formula  symmetry  case  theory  remark  volume [Å³/atom]  expt.
barium iron tantalate (Ba₂FeTaO₆)  P4/mmm, tetragonal  -1.2% uniaxial strain along [100]  PBE  not the ground state  13.8  -
ZnIn2Se4  I-4  -  PBE  -  28.4  volume = 26.60 Å³/atom (diffraction)
Co-Pt-Ni compound Co₆PtNi  P6̄m2, hexagonal  -0.8% uniaxial strain along [0001]  EAM (force field)  -  11.3  -
Cd4Mg3ZnTe8  I-4m2  at 1 GPa  MACE-MPA-0+D3(BJ) (machine-learned potential)  -  32.8  -
copper cobalt aluminum selenide CuCo₄AlSe₈  F4̄3m, cubic  -1% uniaxial strain along [111]  MACE-MPA-0 (machine-learned potential)  -  18.4  -
Ta-Mo-Co-Ni compound TaMoCo₃Ni₃  Pm, monoclinic  -2.25% biaxial strain in the (001) plane  PET-OMat-S (machine-learned potential)  -  11.6  -
barium silver arsenide BaAgAs  P6₃/mmc, hexagonal  -  PBEsol  -  26.7  volume = 27.32 Å³/atom (diffraction)
tungsten molybdenum carbide WMo₆C₇  P6̄m2, hexagonal  -  r2SCAN  -  10.4  -